Computed values

crystal; symmetry; case; functional; width of each of Ce³⁺'s two emission bands at 300 K [meV]
Ca2AlF7; Pnma; -; a calculation of Ce³⁺'s light (r²SCAN+U ΔSCF and a learned potential's force constants); 162
Ca2AlO3Br; P4/nmm; site: Ca2; a calculation of Ce³⁺'s light (r²SCAN+U ΔSCF and a learned potential's force constants); 154
Cl5 La1 Tl2; Pnma, no. 62; -; a calculation of Ce³⁺'s light (r²SCAN+U ΔSCF and a learned potential's force constants); 153
barium tetragermanate (BaGe4O9); P321, no. 150; -; a calculation of Ce³⁺'s light (PBEsol ΔSCF and a learned potential's force constants); 165
Ga3 O14 Sb1 Si2 Sr3; P321, no. 150; -; a calculation of Ce³⁺'s light (r²SCAN+U ΔSCF and a learned potential's force constants); 249
Al1 N3 Si1 Sr1; Pmc21, no. 26; -; a calculation of Ce³⁺'s light (r²SCAN+U ΔSCF and a learned potential's force constants); 268